Task: estimate the r2SCAN+rVV10 result for α-Sn (Fd-3m).
Answer: electronic DOS in a window of about ±0.2 eV centered on the Fermi energy 0.028 states/eV per atom

Task: estimate the PBEsol result for Hf2ZrC3 (P-3m1).
Answer: electronic DOS in a window of about ±0.2 eV centered on the Fermi energy 0.145 states/eV per atom, modulus of rigidity (Hill average) 182.2 GPa, E_VRH 439.3 GPa, elastic constant C11 484.9 GPa, elastic constant C12 123.4 GPa and elastic constant C13 137.6 GPa

Q: What does LDA give for inverse perovskite InTi₃C?
A: The electronic DOS in a window of about ±0.2 eV centered on the Fermi energy is 0.668 states/eV per atom.

Q: What does r²SCAN give for Be (P63/mmc) (+2.4% uniaxial strain along [0001], other dimensions held)?
A: The electronic DOS in a window of about ±0.2 eV centered on the Fermi energy is 0.053 states/eV per atom, the direction-averaged ω_p is 5.486 eV, the in-plane Drude plasma frequency is 5.897 eV, the c-axis Drude plasma frequency is 4.553 eV, the orientationally averaged ρλ figure of merit is 21.85 10⁻¹⁶ Ω m² and the product of resistivity and electron mean free path in the ab plane is 19.38 10⁻¹⁶ Ω m².

Task: estimate the r²SCAN result for WSi (Pm3̄m).
Answer: electronic DOS in a window of about ±0.2 eV centered on the Fermi energy 1.044 states/eV per atom, direction-averaged ω_p 8.144 eV and orientationally averaged ρλ figure of merit 4.550 10⁻¹⁶ Ω m²

Q: What does PBEsol+SOC give for AlB2-type ZrB₂ (P6/mmm) (under 5 GPa)?
A: The electronic DOS in a window of about ±0.2 eV centered on the Fermi energy is 0.097 states/eV per atom.

Q: What does PBEsol give for Ir?
A: The electronic DOS in a window of about ±0.2 eV centered on the Fermi energy is 0.895 states/eV per atom, the Fermi-surface average of v_F is 8.023 10⁵ m/s, the direction-averaged ω_p is 10.70 eV and the orientationally averaged ρλ figure of merit is 3.707 10⁻¹⁶ Ω m².
As measured, Ir (Fm-3m) has a product of resistivity and mean free path of 3.8 10⁻¹⁶ Ω m² (film, 295 K, by Fuchs' model, Fuchs-Sondheimer fit of resistivity against thickness).

Q: What does LDA give for Nb₂TaN₃ (P6̄2m) (fixed TaW₂N₃ cell)?
A: The electronic DOS in a window of about ±0.2 eV centered on the Fermi energy is 0.085 states/eV per atom.

Task: estimate the r2SCAN+D3(BJ)-ATM result for Nb₃CN (R3m).
Answer: electronic DOS in a window of about ±0.2 eV centered on the Fermi energy 0.496 states/eV per atom, direction-averaged ω_p 5.477 eV, in-plane Drude plasma frequency 5.464 eV, c-axis Drude plasma frequency 5.502 eV, orientationally averaged ρλ figure of merit 8.796 10⁻¹⁶ Ω m² and product of resistivity and electron mean free path in the ab plane 8.578 10⁻¹⁶ Ω m²

Task: estimate the RPBE+D3 result for hcp Cd ((101̄0) plane strained biaxially by -0.75%) (remark: doubtful).
Answer: electronic DOS in a window of about ±0.2 eV centered on the Fermi energy 0.295 states/eV per atom and strain energy 1.079 meV per atom

Q: What does SCAN give for Heusler InCu₂Y?
A: The electronic DOS in a window of about ±0.2 eV centered on the Fermi energy is 0.309 states/eV per atom and the Fermi-surface average of v_F is 7.352 10⁵ m/s.

Q: What does RPBE give for rock-salt ZrN (Fm-3m)?
A: The electronic DOS in a window of about ±0.2 eV centered on the Fermi energy is 0.346 states/eV per atom, the Fermi-surface average of v_F is 9.902 10⁵ m/s, the direction-averaged ω_p is 8.603 eV and the orientationally averaged ρλ figure of merit is 6.772 10⁻¹⁶ Ω m².
In the lab, ZrN (Fm-3m) shows a plasma energy of 7.35 eV (film, 295 K, Drude-Lorentz fit to published optical spectra).

Q: What does r²SCAN give for Ir₃Si (Pm3̄m) (fixed Ni₃Si cell)?
A: The electronic DOS in a window of about ±0.2 eV centered on the Fermi energy is 0.664 states/eV per atom, the direction-averaged ω_p is 6.665 eV and the orientationally averaged ρλ figure of merit is 6.444 10⁻¹⁶ Ω m².

Q: What does PBE give for Li (Fm3̄m)?
A: The electronic DOS in a window of about ±0.2 eV centered on the Fermi energy is 0.496 states/eV per atom, the Fermi-surface average of v_F is 7.974 10⁵ m/s, the direction-averaged ω_p is 6.653 eV and the orientationally averaged ρλ figure of merit is 9.380 10⁻¹⁶ Ω m².
In experiments on Li (Im-3m), the plasma energy is 6.4 eV (by fitting optical data).

Q: What does PBEsol give for Cu ((001) plane strained biaxially by +1.5%)?
A: The electronic DOS in a window of about ±0.2 eV centered on the Fermi energy is 0.299 states/eV per atom, the Fermi-surface average of v_F is 10.84 10⁵ m/s, the direction-averaged ω_p is 9.044 eV, the in-plane Drude plasma frequency is 9.053 eV, the c-axis Drude plasma frequency is 9.026 eV and the orientationally averaged ρλ figure of merit is 6.566 10⁻¹⁶ Ω m².
When unstrained Cu (Fm-3m) is measured, the plasma energy is 9.3 eV (bulk), the plasma energy is 9.3 eV (optical constants) and the plasma energy is 8.8 eV (Drude fit to optical data).

Q: What does LDA give for L12 ScAl3 (Pm-3m) (at 20 GPa)?
A: The electronic DOS in a window of about ±0.2 eV centered on the Fermi energy is 0.261 states/eV per atom and the Fermi-surface average of v_F is 8.545 10⁵ m/s.

Task: estimate the rSCAN result for beta-tin Si (I4₁/amd).
Answer: electronic DOS in a window of about ±0.2 eV centered on the Fermi energy 0.329 states/eV per atom, Fermi-surface average of v_F 13.16 10⁵ m/s and energy with respect to the hexagonal diamond structure 413.2 meV per atom

Task: estimate the LDA (VWN) result for In₂RhLi (Fm3̄m).
Answer: electronic DOS in a window of about ±0.2 eV centered on the Fermi energy 0.367 states/eV per atom and Fermi-surface average of v_F 9.051 10⁵ m/s

Q: What does LDA give for ZrNi₂Si₂ (I4/mmm)?
A: The electronic DOS in a window of about ±0.2 eV centered on the Fermi energy is 0.565 states/eV per atom.

Q: What does LDA give for Mo ((001) plane strained biaxially by +0.8%)?
A: The electronic DOS in a window of about ±0.2 eV centered on the Fermi energy is 0.634 states/eV per atom, the Fermi-surface average of v_F is 7.877 10⁵ m/s, the direction-averaged ω_p is 8.755 eV, the in-plane Drude plasma frequency is 8.718 eV, the c-axis Drude plasma frequency is 8.827 eV and the orientationally averaged ρλ figure of merit is 5.888 10⁻¹⁶ Ω m².
In the lab, Mo (Im-3m) shows a product of resistivity and mean free path of 7.7 10⁻¹⁶ Ω m² (film, 295 K, by Fuchs' model, Fuchs-Sondheimer fit of resistivity against thickness). In the lab, unstrained Mo (Im-3m) shows a plasma energy of 7.2 eV (295 K, Drude fit) and a plasma energy of 7.5 eV.

Task: estimate the PBE+D3(BJ) result for β-AgLi (Pm3̄m).
Answer: electronic DOS in a window of about ±0.2 eV centered on the Fermi energy 0.295 states/eV per atom, Fermi-surface average of v_F 9.022 10⁵ m/s, direction-averaged ω_p 7.832 eV and orientationally averaged ρλ figure of merit 9.048 10⁻¹⁶ Ω m²

Task: estimate the r²SCAN result for AlNi (R-3m).
Answer: electronic DOS in a window of about ±0.2 eV centered on the Fermi energy 0.374 states/eV per atom and Fermi-surface average of v_F 6.714 10⁵ m/s

Task: estimate the LDA result for A15 V₃Ge (Pm3̄n).
Answer: electronic DOS in a window of about ±0.2 eV centered on the Fermi energy 1.489 states/eV per atom

Task: estimate the PBEsol result for delta′-NbN (P63/mmc) (-2% biaxial strain in the (0001) plane).
Answer: electronic DOS in a window of about ±0.2 eV centered on the Fermi energy 0.183 states/eV per atom, Fermi-surface average of v_F 4.555 10⁵ m/s, direction-averaged ω_p 3.249 eV, in-plane Drude plasma frequency 3.049 eV, c-axis Drude plasma frequency 3.615 eV and orientationally averaged ρλ figure of merit 23.16 10⁻¹⁶ Ω m²
Experimentally, NbN (Fm-3m) has a plasma energy of 7.17 eV (film, 295 K, Drude-Lorentz fit to published optical spectra) and a plasma energy of 9.15 eV (film, Drude-Lorentz fit to a published dielectric function).

Q: What does PBEsol give for SrSi₂ (I4₁/amd) (fixed LaSi₂ cell)?
A: The electronic DOS in a window of about ±0.2 eV centered on the Fermi energy is 0.258 states/eV per atom.

Q: What does r²SCAN give for Sn₂CuNi (P3̄m1) (fixed AuCuSn₂ cell)?
A: The electronic DOS in a window of about ±0.2 eV centered on the Fermi energy is 0.497 states/eV per atom, the Fermi-surface average of v_F is 7.273 10⁵ m/s, the direction-averaged ω_p is 6.272 eV, the in-plane Drude plasma frequency is 6.830 eV, the c-axis Drude plasma frequency is 4.971 eV and the orientationally averaged ρλ figure of merit is 10.46 10⁻¹⁶ Ω m².

Task: estimate the PBE result for RuAl (Pm-3m) (on the lattice of CoAl).
Answer: electronic DOS in a window of about ±0.2 eV centered on the Fermi energy 0.654 states/eV per atom and Fermi-surface average of v_F 6.509 10⁵ m/s

Task: estimate the r²SCAN result for WSiC₂ (P3m1).
Answer: electronic DOS in a window of about ±0.2 eV centered on the Fermi energy 0.253 states/eV per atom, Fermi-surface average of v_F 4.816 10⁵ m/s, modulus of rigidity (Hill average) 120.4 GPa, E_VRH 308.6 GPa, elastic constant C11 426.4 GPa and elastic constant C12 134.9 GPa

Q: What does PBEsol give for AlAg (P2₁3) (fixed PdAl cell)?
A: The electronic DOS in a window of about ±0.2 eV centered on the Fermi energy is 0.241 states/eV per atom.

Task: estimate the rSCAN result for FeNaAs (P4/nmm).
Answer: electronic DOS in a window of about ±0.2 eV centered on the Fermi energy 0.501 states/eV per atom

Task: estimate the r²SCAN result for CuIn₂ (P3̄m1).
Answer: electronic DOS in a window of about ±0.2 eV centered on the Fermi energy 0.337 states/eV per atom

Q: What does LDA give for ZnAgSb (F-43m)?
A: The electronic DOS in a window of about ±0.2 eV centered on the Fermi energy is 0.296 states/eV per atom and the Fermi-surface average of v_F is 10.18 10⁵ m/s.